DFT results

[HSEsol] Ba₂MgS₃ in Immm, orthorhombic: calculated lowest direct bandgap = 3.052 eV
[BLYP+D3] Mg₃HgO₄ in Pmmm, orthorhombic: calculated lowest direct bandgap = 1.495 eV
[PBEsol] RbZnSb in P-6m2, on the lattice of RbZnAs: calculated lowest direct bandgap = 0.705 eV
[vdW-DF2] CuAgZnGeS₄ in I4̄, tetragonal, shear strain of +1.12% between the [110] and [001] directions: calculated lowest direct bandgap = 0.568 eV
[r2SCAN] K₂CaSn₂S₄ in C2/m, monoclinic: calculated lowest direct bandgap = 1.438 eV
[MN15] GaAlPSb in P4̄m2, tetragonal, at a pressure of 1.5 GPa: calculated lowest direct bandgap = 2.240 eV
[SOGGA] Sc₂InBN₄ in Pm, monoclinic: calculated lowest direct bandgap = 1.286 eV
[HSE06+D3] 3R-WS₂, shear strain of +3.6% between the [112̄0] and [11̄00] directions: calculated lowest direct bandgap = 2.406 eV, energy difference ΔE with respect to the unstrained lattice = 7.479 meV atom⁻¹, tangential stress = 3.693 GPa [experiment: unstrained WS2 (3R, R3m): smallest direct gap = 2.06 eV (77 K, A exciton transition energy, exciton binding not added)]
[vdW-DF] Pb₃Zn₂Se₅ in R3m, rhombohedral, biaxially strained by +2% in the (0001) plane: calculated lowest direct bandgap = 0.955 eV
[CAM-B3LYP] HfZrSnS6 in Cm, -1% biaxial strain in the (001) plane: calculated lowest direct bandgap = 5.219 eV
[HISS+SOC] AgAu₂AsS₄ in I4̄2m, tetragonal: calculated lowest direct bandgap = 0.600 eV
[HSE06] BSi2P in I-42d, +2.4% uniaxial strain along [100]: calculated lowest direct bandgap = 0.909 eV
[GW (G₀W₀@r2SCAN)] C₂BiO₃ in C2/m, monoclinic: calculated lowest direct bandgap = 4.415 eV
[HISS] Mg₃Te₂S in Cc, monoclinic, at a pressure of 0.5 GPa: calculated lowest direct bandgap = 3.611 eV
[DD-r2SCANH] Li₂TlAsI₆ in R3̄, rhombohedral, +2% axial strain along [0001] at fixed cross-section: calculated lowest direct bandgap = 3.150 eV
[HSE06] CuNbO₃ in C2/m, monoclinic: calculated lowest direct bandgap = 2.422 eV [experiment: smallest direct gap = 2.09 eV (powder, diffuse reflectance)]
[HSE06] MgWO₄ in C2/c, monoclinic: calculated lowest direct bandgap = 5.316 eV [experiment: MgWO4 (wolframite, monoclinic, P2/c): band gap = 4.06 eV]
[r2SCAN] KLaGe₂O₆ in Imm2, orthorhombic: calculated lowest direct bandgap = 1.092 eV
[r2SCAN+D4] ZnIn3AsS4 in P1: calculated lowest direct bandgap = 1.692 eV
[sX-LDA] pyrite-type PtN₂, -0.75% uniaxial strain parallel to [001]: calculated lowest direct bandgap = 2.081 eV
[revM11] Rb₂AuF in R3̄m, rhombohedral: calculated lowest direct bandgap = 7.265 eV
[DSH] HfPtS₃Se in Cm, monoclinic: calculated lowest direct bandgap = 1.419 eV
[TASK] Mg₅SeTe₄ in I4̄m2, tetragonal: calculated lowest direct bandgap = 4.241 eV
[SCAN] LiSr₂AsO in P4/mmm, tetragonal: calculated lowest direct bandgap = 0.262 eV
[HSE06] NaCaSb in F4̄3m, cubic: calculated lowest direct bandgap = 2.470 eV
[r2SCAN+D3(BJ)] Ba2SH2 in P-3m1, at 3 GPa: calculated lowest direct bandgap = 2.576 eV
[HSE06] Cd₃ZnTe₄ in Amm2, orthorhombic: calculated lowest direct bandgap = 1.548 eV
[r2SCAN] CaC2-type SrC₂, (100) in-plane biaxial strain of +1%, no out-of-plane cell relaxation: calculated lowest direct bandgap = 2.818 eV
[SCAN0] NaScBi₂O₆ in R3, rhombohedral, (0001) in-plane biaxial strain of +3%, no out-of-plane cell relaxation: calculated lowest direct bandgap = 2.423 eV
[ωB97X] MgY₂GeO₆ in R3̄, rhombohedral: calculated lowest direct bandgap = 11.94 eV
[HSE06] Rb2InScS4 in P2/m: calculated lowest direct bandgap = 2.702 eV
[HSE06] InGaAlP3 in Cmc21: calculated lowest direct bandgap = 2.098 eV